DFT results

When 10^19.8 cm⁻³ Ga-doped germanium grown at a temperature of 575 °C is calculated with VASP (PBEsol with hybrid band edges) (remark: an upper limit), the log10 of the compensating charge per cm³ is 12.
When the Au2Ba (10-11) surface (P6/mmm) is calculated with r²SCAN, the surface energy is 0.52 J/m2.
When interstitial H in Lu5Pt3 (P63/mcm) is calculated with r²SCAN, the binding energy of one added H atom is 1.00 eV, the volume that one added H atom takes up is -1.6 Å³ and the change of the cell's net moment with one H atom added is 0.00 μB.
When Pb6O(BO3)3Br (Pbcm) is calculated with r²SCAN, the volume is 17.3 Å³/atom.
Measurements on Ca2PO4Cl (Pbcm) find a volume of 14.60 Å³/atom (diffraction). We ran r²SCAN on spodiosite-type Ca2PO4Cl and found that its volume is 14.5 Å³/atom.
We ran r2SCAN+rVV10 on La5Sb3Br (P63/mcm) and found that its volume is 30.2 Å³/atom.
We ran r²SCAN on the (201) surface of ThNF (Pnma) and found that its surface energy is 0.99 J/m2.
We ran r²SCAN on the (11-22) surface of HfZr2 (P6/mmm) and found that its surface energy is 1.91 J/m2.